Na$_3$P (space group Fm$\bar{3}$m); LAK; volume: 20.1 Å³ per atom; vs measured: Na3P (P63/mmc): volume = 23.32 Å³/atom (165 K, diffraction)
Li$_2$TlBi (space group Fm$\bar{3}$m); DFT (PBE); formation energy: -0.38 eV per atom
BiIrF$_6$ (space group R$\bar{3}$m); hybrid DFT (HSE06); calculated least direct gap: 3.20 eV
NiScO$_3$ (space group R3); DFT (r2SCAN); density: 4.96 g/cm³; energy above competing phases: 60 meV/atom; cohesive energy: 5.85 eV/atom
Li$_4$TiS$_4$ (space group I222), treated as non-magnetic; r2SCAN+rVV10; volume: 19.5 Å³ per atom
VNi3Al2 (space group P-3m1); DFT (PBE); shear modulus: 70 GPa; Young's modulus: 185 GPa
Fe5(OH)4F6 (space group P-1); r2SCAN+U; calculated band gap: 2.35 eV
Rb$_2$AgVS$_4$ (space group Fddd), start: HSE06; GW (G0W0 from HSE06); calculated band gap: 2.93 eV
IrTe$_2$I (space group Pca2$_1$), start: r²SCAN; GW (G0W0 from r2SCAN); calculated band gap: 1.43 eV
EuGa (space group Cmcm); DFT (PBE); density: 6.78 g/cm³; energy above competing phases: 11 meV/atom; cohesive energy: 2.76 eV/atom; states at Fermi level: 1.04 per eV per atom
CuFe$_2$O$_4$ (space group R3m); DFT (r2SCAN); density: 5.43 g/cm³; energy above competing phases: 77 meV/atom; cohesive energy: 4.86 eV/atom; states at Fermi level: 0.08 per eV per atom; vs measured: CuFe2O4 (phase not stated): density = 5.35 g/cm³ (X-ray density)
EuAl2Sb2O7 (space group R32); DFT (r2SCAN); largest atomic moment: 6.74 μB; magnetisation: 0.43 T; lead of parallel spins over the best other order: 0.0 meV per magnetic atom
Mg(OH)$_2$·H$_2$O (space group P1); r2SCAN+D3; volume: 7.6 Å³ per atom
CaB$_2$O$_4$ (space group Ama2); DFT (PBE); calculated least direct gap: 5.41 eV
K2NiF4-type Rb2MgF4 (space group I4/mmm); r2SCAN+rVV10; magnetic moment: 0.00 μB per atom
PmAu4Zn2 (space group I4/mmm); DFT (PBEsol); formation energy: -0.53 eV per atom
Au2Sc3F15 (space group P-1); a learned potential, harmonic, on a structure that the potential relaxed and DFT didn't; lowest optical phonon at Γ (negative if imaginary) by a learned potential: 32 cm⁻¹; highest phonon at Γ without the LO shift by a learned potential: 664 cm⁻¹; lowest phonon among the waves that double the cell (negative if imaginary) by a learned potential: 10 cm⁻¹; most imaginary phonon (negative, or 0 if there is none) by a learned potential: 0 cm⁻¹; top of the phonon spectrum by a learned potential: 683 cm⁻¹; mean phonon frequency by a learned potential: 288 cm⁻¹
Cs2CrI4 (space group P4/mmm); DFT (r2SCAN); volume: 53.2 Å³ per atom
cubic ZrN; DFT (r2SCAN); density: 7.25 g/cm³; cohesive energy: 7.18 eV/atom; states at Fermi level: 0.32 per eV per atom; vs measured: density = 7.32 g/cm³ (cubic, 293 K), cohesive energy = 335 kcal/mol, or 7.26 eV per atom
Na$_2$AuIn (space group Cmcm); DFT (r2SCAN); formation energy: -0.25 eV per atom
SrMn7O12 (space group Im-3); PBEsol+DMFT at 600 K, paramagnetic; largest instantaneous local moment along one axis by DMFT: 4.03 μB; paramagnet's largest lasting local moment along one axis by DMFT: 4.0 μB; paramagnet's gap by DMFT: 0.0 eV
Rb$_2$PdSe$_6$ (space group P$\bar{4}$); r2SCAN+rVV10; magnetic moment: 0.00 μB per atom
Ga6Cu2Nd (space group #123); DFT (r2SCAN); volume: 17.3 Å³ per atom
CaIBr (space group P3m1); DFT (PBE); magnetic moment: 0.00 μB per atom